DFT results

When Au3In (Pm-3m) is calculated with hybrid DFT (HSE06), the average volume per atom is 18.4 A^3/atom. When Au3In (Pmmn) is measured, the volume is 17.98 Å³/atom (diffraction).

When Ba2AlNbO6 (P4/mmm) is calculated with DFT (PBEsol), the average volume per atom is 12.7 A^3/atom.

We ran MACE-MPA-0 (machine-learned potential) on Ta4V4Al3Sn (P2/m) and found that its average volume per atom is 16.4 A^3/atom.

We ran hybrid DFT (HSE06) on rhombohedral Ti2CuAl3 (R-3m, No. 166) and found that its average volume per atom is 15.2 A^3/atom.

We ran DFT (PBEsol) on monoclinic Cs2BaCa2Se4 (C2/m, No. 12) and found that its average volume per atom is 37.7 A^3/atom.

When hexagonal SrPdCu4 (P-6m2, No. 187) is calculated with vdW-DF-cx, the average volume per atom is 16.1 A^3/atom.

When rocksalt zinc oxide (Fm-3m, No. 225) (uniaxially strained by +1.5% along [001]) is calculated with rigid-ion Morse (force field), the average volume per atom is 9.1 A^3/atom. Experimentally, unstrained ZnO (P63mc) has a volume of 11.80 Å³/atom (diffraction).

We ran DFT (PBEsol) on rhombohedral Ga7P5Sb2 (R3m, No. 160) and found that its average volume per atom is 22.4 A^3/atom.

When InGa5P3As3 (P3m1) is calculated with MACE-MPA-0 (machine-learned potential), the average volume per atom is 23.2 A^3/atom.

When SO2 (P1) is calculated with r2SCAN+D3(BJ)-ATM, the average volume per atom is 18.1 A^3/atom. As measured, SO2 (Aea2) has a volume of 18.45 Å³/atom (143 K, diffraction).

We ran GFN1-xTB (tight binding) on Sn4Si3C (P3m1) (+2.25% biaxial strain in the (0001) plane) and found that its average volume per atom is 23.8 A^3/atom.

We ran PET-OMAD-S (machine-learned potential) on HfZrSc2Ga4Sb4 (I4mm) and found that its average volume per atom is 21.1 A^3/atom.